Computed values

At the DFT (r2SCAN) level, BaMg2O3 in I4/mmm shows a heat of formation of -2.8 eV per atom. At the DFT (r2SCAN) level, hexagonal CaFeOS in P63mc shows a G of 32 GPa and a Young's modulus of 85 GPa. According to DFT (r2SCAN), monoclinic Ra2SbSe in C2/m has a theoretical density of 6.42 g/cm^3, an energy relative to competing phases of 66 meV/atom and an E_coh of 3.61 eV per atom. According to r²SCAN+rVV10, rhombohedral silver bismuthate (AgBiO3) in R-3 has a volume per atom of 14 Å³/atom. In the lab, it shows a volume of 14.81 Å³/atom (diffraction). At the hybrid DFT (HSE06) level, rhombohedral LiLu2NbO6 in R3 shows a volume per atom of 13 Å³/atom. According to r²SCAN+U, K3MnO4 in I-42m has a mass of O2 liberated in step 1 per unit mass of starting material of 4.5 %. According to an optimally tuned hybrid with spin-orbit coupling, monoclinic PRuSe in P21/c has a calculated energy band gap of 1.5 eV. According to DFT (PBE), Cs2NaBi3 in P63/mmc has a theoretical density of 6.05 g/cm^3, an energy relative to competing phases of 24 meV/atom, an E_coh of 2.03 eV per atom and a N(E_F) of 0.15 per eV per atom. According to r²SCAN+rVV10, orthorhombic NaO6Ti2V in Cmcm has a largest atomic magnetic moment of 1.39 μ_B, a saturation magnetic polarisation J_s of 0.00 T and a lowest energy among non-FM spin configurations, referenced to FM of -25 meV per magnetic atom. According to DFT (PBE), tetragonal Cr2F2O4Ti in P42/mnm has a theoretical density of 4.40 g/cm^3, an energy relative to competing phases of 55 meV/atom and an E_coh of 5.63 eV per atom. According to hybrid DFT (HSE06), SrN2 in I4/mmm has a net spin moment of 0.0 μ_B/atom. At the r²SCAN+rVV10 level, tetragonal BeCa2N4Re in I-4 shows a net spin moment of 0.0 μ_B/atom. At the HSE06 with spin-orbit coupling level, tetragonal GaInLi2Te4 in I-4 shows a calculated energy band gap of 2.3 eV. According to r²SCAN+rVV10, tetragonal sodium bismuth titanate (NaBiTi2O6) in I4mm has a heat of formation of -2.7 eV per atom. According to hybrid DFT (HSE06), ScNbNi2Sn2 in R3m has a calculated energy band gap of 0.6 eV. At the r²SCAN+U level, cubic AgBa2FeO6 in Fm-3m shows a heat of formation of -1.7 eV per atom. According to r²SCAN+rVV10, eitelite C2MgNa2O6 has a heat of formation of -2.1 eV per atom. According to DFT (PBE), hexagonal PRuSc in P-62m has a volume per atom of 15 Å³/atom. According to the Bethe-Salpeter equation (on r²SCAN's bands, from HSE06's gap), hexagonal Cs2F6Pb in P63mc (gap: HSE06) has a first bright exciton energy (based on the HSE06 gap) of 3.47 eV. According to DFT (r2SCAN), tetragonal tin selenide (SnSe) in I41/amd has a volume per atom of 27 Å³/atom. Measurements on SnSe (Fm-3m) find a volume of 27.27 Å³/atom (diffraction). At the r²SCAN+rVV10 level, tetragonal As3RbZn4 in P4/mmm shows a theoretical density of 5.42 g/cm^3 and an E_coh of 2.48 eV per atom. According to DFT (PBEsol), trigonal Li5S4Tl in P-3m1 has a volume per atom of 18 Å³/atom. At the DFT (r2SCAN) level, orthorhombic Cs2IrO3 in Immm (remark: the magnetic order is undecided) shows a largest atomic magnetic moment of 0.59 μ_B, a saturation magnetic polarisation J_s of 0.15 T, a magnitude of the spin polarization at the Fermi level of 59 % and a lowest energy among non-FM spin configurations, referenced to FM of 0.0 meV per magnetic atom. At the r²SCAN+rVV10 level, orthorhombic O6RbReTa in Imma shows a volume per atom of 15 Å³/atom. At the hybrid DFT (HSE06) level, tetragonal Cu2NaS4Sb in I-42m shows a calculated E_g (direct) of 1.39 eV. At the DFT (r2SCAN) level, orthorhombic ordered Cs0.25K0.75Sn in Cmcm shows a theoretical density of 2.82 g/cm^3 and an E_coh of 2.36 eV per atom. At the HSE06+D3 level, orthorhombic AuCuK2O2 in Imm2 shows a calculated E_g (direct) of 2.88 eV, a theoretical density of 5.20 g/cm^3 and an energy relative to competing phases of 33 meV/atom. At the r²SCAN+U level, triclinic F34Fe7Pb7 in P-1 shows a volume per atom of 14 Å³/atom. Experiment gives F34Fe7Pb7 (C2/m) a volume of 14.24 Å³/atom (diffraction). According to DFT (r2SCAN), orthorhombic B2C3Cr2V3 in Cmmm has a heat of formation of -0.5 eV per atom. According to r²SCAN+U, Cr(SO4)F in C2/c has a heat of formation of -2.0 eV per atom. At the hybrid DFT (HSE06) level, cubic sodium hydrosulfide (NaHS) in P213 shows a calculated energy band gap of 4.5 eV. At the r²SCAN+U level, trigonal Fr2MnO6Te in P-3m1 shows a volume per atom of 20 Å³/atom.